C4 Ta2 Ti1 V1 [P2/m, #10], +1% biaxial strain in the (010) plane by PBEsol -> longest Ta–neighbour distance in the first coordination sphere 2.219 Å, ε<sub>⊥</sub> (normal to the (010) plane) -0.521 %
Ag2 Cu1 Sn1 [Pmm2, #25], +2% uniaxial strain along [010], other dimensions held by PBEsol -> near-Fermi-level density of states (DOS, window half-width ≈ 0.2 eV) 0.266 states/eV per atom, energy difference ΔE with respect to the unstrained lattice 2.719 meV atom⁻¹, uniaxial stress σ (positive in tension) 2.526 GPa
InSn [P63/mmc], +0.5% biaxial strain in the (11-20) plane by PBEsol -> energy difference ΔE with respect to the unstrained lattice 0.180 meV atom⁻¹, average in-plane stress (tensile positive) 0.183 GPa
NiAgIn [P63/mmc] by PET-OMat-S (machine-learned potential) -> minimum optical phonon frequency ω<sub>min</sub> at the Γ point (imaginary modes negative) -60.38 cm^-1
Au2 In3 Pd1 [R3m, #160] by r2SCAN -> near-Fermi-level density of states (DOS, window half-width ≈ 0.2 eV) 0.384 states/eV per atom
Cr1 Mo5 N8 Zr2 [P2/m, #10], +3.6% biaxial strain in the (001) plane by PBEsol -> volume 10.6 Å^3/atom
Ba3Ti2ZrO9 [Cmmm], -2.4% biaxial strain in the (001) plane by revTPSS (remark: doubtful) -> hole effective mass (harmonic mean over directions) 1.179 mₑ
ordered Sn<sub>0.125</sub>Si<sub>0.875</sub>C [Cm, #8], at 9 GPa by r2SCAN -> longest Sn–neighbour distance in the first coordination sphere 2.106 Å, volumetric change -3.850 %
Hf1 O6 Sr2 Ti1 [P4/mmm, #123] by PBE -> volume 13.2 Å^3/atom
Mg1 O8 Sc4 Zn1 [F-43m, #216] by MACE-MPA-0 (machine-learned potential) -> Voigt–Reuss–Hill shear modulus 70.24 GPa, Hill-averaged Young's modulus 182.1 GPa, elastic stiffness coefficient c<sub>11</sub> 217.8 GPa, elastic stiffness coefficient c<sub>12</sub> 114.4 GPa, elastic stiffness coefficient c<sub>44</sub> 86.24 GPa
ordered Ga<sub>0.5</sub>Al<sub>0.5</sub>Sb [P3m1, #156] by PET-OMat-S (machine-learned potential) -> minimum optical phonon frequency ω<sub>min</sub> at the Γ point (imaginary modes negative) 45.82 cm^-1
Cd1 O4 Sn2 Zn1 [P4mm, #99] by LDA -> calculated minimum direct band gap 1.337 eV
Cd2Zn3Se5 [R3m] by Stillinger-Weber (force field) -> volume 24.6 Å^3/atom
Ag1 As1 Se2 [R-3m, #166] by LDA -> volume 20.1 Å^3/atom; vs experiment: volume = 22.54 Å³/atom (diffraction)
Ca1 O6 Ru2 Sr1 [I-42m, #121] by PBEsol (remark: doubtful: it includes the strain energy of another functional's geometry) -> ΔH<sub>f</sub> -1.85 eV atom⁻¹
Mn1 Ru1 S4 [Cmmm, #65] by PBE (remark: not the ground state) -> net magnetic moment μ 0.36 Bohr magnetons per atom
Nb5N6 [P63/mcm], -2.4% biaxial strain in the (10-10) plane by MACE-MPA-0 (machine-learned potential) -> volume 11.0 Å^3/atom; vs experiment: unstrained Nb5N6 (P63/mcm): volume = 11.02 Å³/atom (diffraction)
B2 NiSi [Pm-3m] by PW91 -> volume 11.5 Å^3/atom; vs experiment: NiSi (Pnma): volume = 12.09 Å³/atom (diffraction)
Nb1 O5 Ta1 [Pmm2, #25], -2% biaxial strain in the (100) plane by PBE -> volume 13.9 Å^3/atom
ScGaSi2O7 [C2] by SevenNet-l3i5 (machine-learned potential) -> Voigt–Reuss–Hill shear modulus 67.93 GPa, Hill-averaged Young's modulus 178.1 GPa, Poisson's ratio ν<sub>H</sub> in the Hill approximation 0.311, longitudinal sound speed in the polycrystalline material 8.049 km s⁻¹, v<sub>t</sub> (polycrystal) 4.216 km s⁻¹, Debye characteristic temperature from elastic data 628.0 K
C1 N5 Ti6 [C2/m, #12] by PBE -> near-Fermi-level density of states (DOS, window half-width ≈ 0.4 eV) 0.364 states/eV per atom
HgZnSeTe [P3m1], +3% biaxial strain in the (11-20) plane by PET-OMat-S (machine-learned potential) -> energy difference ΔE with respect to the unstrained lattice 12.35 meV atom⁻¹, average in-plane stress (tensile positive) 2.148 GPa
Mg2CdGeO4 [P4mm] by r2SCAN -> calculated bandgap energy 0.69 eV
V2O5 [Cm] by PBE -> electron effective mass m* 5.13 mₑ
Hf1 Nb1 O4 [I4<sub>1</sub>md, #109] by PBEsol (remark: doubtful: it includes the strain energy of another functional's geometry) -> ΔH<sub>f</sub> -3.06 eV atom⁻¹
As1 H1 Sr2 [P4/mmm, #123] by PET-MAD-S 1.6 (machine-learned potential) -> ΔH<sub>f</sub> -1.03 eV atom⁻¹
cubic perovskite LaAlO<sub>3</sub>, +3% uniaxial strain along [110] by HSE06@PBE -> calculated bandgap energy 4.79 eV; vs experiment: unstrained LaAlO3 (R-3c): band gap = 5.6 eV (single crystal, optical measurement)
In2AlSb3 [I-4m2], -0.5% biaxial strain in the (001) plane by r2SCAN -> ε<sub>⊥</sub> (normal to the (001) plane) 0.499 %
Ga1 In2 P3 [Imm2, #44], +0.8% uniaxial strain along [010] by PBEsol -> minimum optical phonon frequency ω<sub>min</sub> at the Γ point (imaginary modes negative) 66.11 cm^-1
ordered Ge<sub>0.5</sub>Si<sub>0.5</sub>O<sub>2</sub> [Fmmm, #69], at 4 GPa by r2SCAN -> volume 18.7 Å^3/atom
Ge1 O1 V2 [Cmmm, #65] by SCAN (remark: doubtful: it includes the strain energy of another functional's geometry) -> ΔH<sub>f</sub> -0.88 eV atom⁻¹
Bi1 Na1 O6 Ti2 [P4mm, #99] by r2SCAN -> density 5.623 g cm⁻³, mean nearest-neighbour distance 1.953 Å, unit-cell parameter a 5.389 Å, shortest distance between bismuth and a neighbouring atom 2.280 Å; vs experiment: Na0.5Bi0.5TiO3 (alloy, rhombohedral perovskite, R3c): density = 6.01 g/cm³ (ceramic, X-ray density, powder XRD Rietveld)